{"formula": "Zr5ZnSb3", "sg": "P63/mcm", "xc": "DFT-r2SCAN", "magnetic moment [μB/atom]": 0.00}
{"formula": "uranium platinum silicide (UPt₂Si₂)", "sg": "#129", "xc": "DFT-PBE", "ΔH_f [eV atom⁻¹]": -0.78}
{"formula": "intermetallic CoPd₄Be₅", "sg": "#123", "xc": "DFT-r2SCAN", "atomic volume [A^3/atom]": 10.6}
{"formula": "potassium trifluorostannate(II)", "sg": "#161", "xc": "PBE0", "atomic volume [A^3/atom]": 21.7, "experimental value": "KSnF3 (P-1): volume = 19.00 Å³/atom (293 K, diffraction)"}
{"formula": "intermetallic BaPdSn₂", "sg": "#63", "xc": "DFT-r2SCAN", "atomic volume [A^3/atom]": 27.8}
{"formula": "protactinium rhodium arsenide (PaRhAs)", "sg": "#194", "xc": "DFT-r2SCAN", "calculated band gap E_g [eV]": 0.00}
{"formula": "dibasic lead sulfate", "sg": "#63", "xc": "DFT-HSE06", "calculated band gap E_g [eV]": 3.84}
{"formula": "intermetallic Li₄GdLuIn₂", "sg": "#123", "xc": "DFT-r2SCAN", "magnetic moment [μB/atom]": 0.00}
{"formula": "KSrBiF6", "sg": "Imm2", "xc": "DFT-HSE06", "calculated band gap E_g [eV]": 6.44}
{"formula": "magnesium chromium vanadium sulfide (Mg₃Cr₃V₂S₈)", "sg": "#5", "xc": "DFT-r2SCAN", "calculated density [g/cm^3]": 3.62, "energy above the convex hull of competing phases [meV per atom]": 83, "atomization energy per atom [eV atom⁻¹]": 4.25}
{"formula": "CH4SCl4", "sg": "P-1", "xc": "r²SCAN+D4", "magnetic moment [μB/atom]": 0.00}
{"formula": "tavorite-type basic ferric sulfate", "xc": "r²SCAN+U", "calculated density [g/cm^3]": 3.19, "energy above the convex hull of competing phases [meV per atom]": -11}